Calculated properties

Ca2HgNP in P4/mmm
functional: DFT-HSE06
ΔHf: -0.5 eV per atom

TaV2 in I4/mmm, on the lattice of ZrV2
functional: DFT-r2SCAN
nearest-neighbor distance averaged over all atoms: 2.718 Å
mean distance between the tantalum site and the 14 closest atoms: 2.991 Å

ordered In0.75Ga0.25Se0.75S0.25 in No. 8, +1% uniaxial strain along [001]
functional: rVV10
remark: without LO-TO splitting
highest optical phonon frequency at Γ: 262 cm^-1

Pd2W in No. 71
functional: DFT-r2SCAN
atomic volume: 15 Å3/atom

zinc germanate in No. 74
functional: DFT-HSE06
theoretical lowest direct bandgap: 3.410 eV
experiment: Zn2GeO4 (willemite, R-3): band gap = 4.6 eV

CuV3 in No. 65, on the lattice of V3Pd
functional: DFT-r2SCAN
resistivity ρ at 300 K: 42 micro-ohm cm

Bi2O2Te in I4/mmm
functional: DFT-r2SCAN
a-axis lattice constant: 3.989 Å
cell parameter along the c axis: 12.79 Å
ρ_calc: 9.426 g cm⁻³
nearest-neighbor distance averaged over all atoms: 2.561 Å
experiment: a = 3.98, c = 12.7 Å (tetragonal layered)

ordered Mg0.4Zn0.6Te in No. 119, -0.75% uniaxial strain along [110]
functional: DFT-r2SCAN
remark: without LO-TO splitting
highest optical phonon frequency at Γ: 305 cm^-1

GaCl2I in No. 2, at 2 GPa
functional: M06
theoretical lowest direct bandgap: 4.889 eV

ZnPtNb in No. 187
functional: DFT-PBEsol
Debye temperature from elastic constants: 370.5 K

Ga2Ca3O6 in No. 139
functional: DFT-r2SCAN
atomic volume: 12 Å3/atom

cesium bromide in No. 194, started as P63/mmc
functional: DFT-r2SCAN
G_VRH: 5.05 GPa
modulus of elasticity (Hill average): 13.27 GPa
energy relative to the CsCl-type phase: 20.56 meV per atom
Poisson's ratio (Hill): 0.315
polycrystalline P-wave velocity: 2.264 km s⁻¹
experiment: CsBr (CsCl type, Pm-3m): longitudinal speed of sound = 2.491 km/s (single crystal, 286 K, Hill average of single-crystal constants, ultrasonic pulse); CsBr (Pm-3m): shear modulus = 8.8 GPa, Young's modulus = 23.4 GPa (polycrystal, 220 K, Hill average computed from single-crystal elastic constants); CsBr (cubic, Pm-3m): Poisson's ratio = 0.26 (293 K, polycrystal average from single-crystal data)

cesium nitrite in No. 8
functional: DFT (LDA)
atomic volume: 21 Å3/atom

AlRuMo6C4 in No. 187
functional: rev-vdW-DF2
remark: doubtful: it includes the strain energy of another functional's geometry
ΔHf: 0.0 eV per atom

ordered PbS0.25Se0.5Te0.25 in No. 160
functional: r2SCAN+SOC
ΔHf: -0.4 eV per atom

CuAcTeO6 in No. 149
functional: DFT-r2SCAN
remark: without LO-TO splitting
highest optical phonon frequency at Γ: 709 cm^-1